TaCl5 (C2/m)
functional: PBE
remark: it relaxed far from the starting structure
lattice parameter a: 20.495 Å
b lattice parameter: 19.064 Å
unit-cell parameter c: 6.644 Å
β angle: 91.19 °

chalcopyrite AgGaSe2 (I-42d)
functional: PBE
lattice parameter a: 6.053 Å
unit-cell parameter c: 11.252 Å
experimental value: a = 5.985, c = 10.9 Å (chalcopyrite, 298 K)

columbite-type MgNb2O6
functional: RPBE
lattice parameter a: 14.460 Å
b lattice parameter: 5.867 Å
unit-cell parameter c: 5.106 Å
experimental value: a = 14.188, b = 5.7, c = 5.033 Å (diffraction, on the paper's own axes)

β-K2SO4-type Ba2SiO4
functional: revPBE+D3
lattice parameter a: 7.516 Å
b lattice parameter: 5.816 Å
unit-cell parameter c: 10.287 Å
experimental value: a = 7.507, b = 5.811, c = 10.22 Å (powder XRD, on the paper's own axes)

Tl2SeO4 (Pnma)
functional: MS2
remark: it relaxed far from the starting structure
lattice parameter a: 7.924 Å
b lattice parameter: 5.818 Å
unit-cell parameter c: 11.395 Å
experimental value: a = 7.927, b = 6.086, c = 10.934 Å (291 K, diffraction, on the paper's own axes)

ErSi (#63)
functional: vdW-DF2
lattice parameter a: 4.308 Å
b lattice parameter: 10.599 Å
unit-cell parameter c: 3.872 Å
experimental value: a = 4.195, b = 10.353, c = 3.779 Å (diffraction, on the paper's own axes)

chalcopyrite AgAlSe2
functional: r2SCAN
lattice parameter a: 6.000 Å
unit-cell parameter c: 10.939 Å
experimental value: a = 5.95, c = 10.75 Å (chalcopyrite)

Ba3Ta2Se9 (P21/c)
functional: AM05
lattice parameter a: 7.292 Å
b lattice parameter: 12.474 Å
unit-cell parameter c: 17.575 Å
β angle: 97.15 °
experimental value: a = 7.358, b = 12.374, c = 17.593 Å (monoclinic Ba3TM2Se9 type, 273 K, single-crystal XRD, on the paper's own axes)

alpha-Mg3Bi2 (#164)
functional: HSEsol
lattice parameter a: 4.636 Å
unit-cell parameter c: 7.311 Å
experimental value: a = 4.666, c = 7.401 Å (D5_2 (La2O3 type))

akimotoite (MgSiO3) (#148)
functional: LDA
lattice parameter a: 4.701 Å
unit-cell parameter c: 13.427 Å
experimental value: a = 4.746, c = 13.511 Å (akimotoite (ilmenite type), 298 K, X-ray diffraction)

pyrochlore Cd2Re2O7
functional: r2SCAN+rVV10
lattice parameter a: 10.199 Å
experimental value: a = 10.223 Å (α-pyrochlore)

NbI5 (#2)
functional: r2SCAN+D4
lattice parameter a: 7.121 Å
b lattice parameter: 7.711 Å
unit-cell parameter c: 10.455 Å
α: 109.03 °
β angle: 91.03 °
γ: 116.19 °
experimental value: a = 7.591, b = 10.322, c = 6.977 Å (X-ray diffraction, on the paper's own axes)